Calculated properties

[r2SCAN+D3(BJ)-ATM] LuInNb2O8 (space group Cm, No. 8): calculated E_g = 3.86 eV
[HISS] InAu2AsS4 (space group P1, No. 1), at 4 GPa: calculated E_g = 1.28 eV
[OFR2] VMoP2 (space group Pmm2, No. 25), 3 + 3 superlattice: calculated E_g = 0.00 eV
[HSE06] Ca2LaTaO6 (space group R-3, No. 148), -0.8% biaxial strain in the (0001) plane: calculated E_g = 5.21 eV
[HSE06] CuSi2P3 (space group Imm2, No. 44): calculated E_g = 0.32 eV
[MGGAC] Ga4GeP2Se (space group I-42m, No. 121): calculated E_g = 1.68 eV
[PBEsol] LaNi4Sn (space group Cmmm): calculated E_g = 0.00 eV
[vdW-DF3-opt1] HfZrAsP (space group P6_3mc, No. 186): calculated E_g = 0.00 eV
[evGW0@PBEsol] sinoite (Si2N2O), +0.8% biaxial strain in the (100) plane: calculated E_g = 7.16 eV
[TM] ZrTi2InB (space group P4/mmm, No. 123): calculated E_g = 0.00 eV
[PBEsol] LaY3Sb2Se2 (space group Pm), -0.5% biaxial strain in the (100) plane: calculated E_g = 0.00 eV
[optB86b-vdW] AgMgInSe3 (space group Cm, No. 8): calculated E_g = 0.20 eV
[HSE06] LaAg2Al2 (space group I4/mmm, No. 139), at 1.5 GPa: calculated E_g = 0.00 eV
[PBEsol+DMFT] Ba2Cu3S5 (space group Cmmm, No. 65), +3% biaxial strain in the (001) plane: calculated E_g = 0.00 eV
[B1WC] Cu2SiS3 (space group Cmc2_1, No. 36): calculated E_g = 2.40 eV; vs measured: Cu2SiS3 (Cc): band gap = 2.56 eV (powder)
[GW (G0W0@HSE06)] Ba2MgSe2Cl2 (space group I4/mmm): calculated E_g = 3.70 eV
[LAK] Mg3HfTi2Ir3Al3 (space group Imm2, No. 44): calculated E_g = 1.31 eV
[r2SCAN] Zn5SeTe4 (space group R3m): calculated E_g = 1.18 eV
[DSH] TaRuBi (space group F-43m, No. 216): calculated E_g = 1.21 eV
[r2SCANh] cubic perovskite CsYbCl3, +1.6% uniaxial strain along [110]: calculated E_g = 2.25 eV
[LDA] K2PbZnF6 (space group Fm-3m, No. 225): calculated E_g = 3.45 eV
[LAK] TiW (space group Imma, No. 74), on the lattice of TiV: calculated E_g = 0.00 eV
[r2SCAN] B4AsP3 (space group P-43m, No. 215): calculated E_g = 1.39 eV
[LDA] Ge3SnTe4 (space group R-3m): calculated E_g = 0.17 eV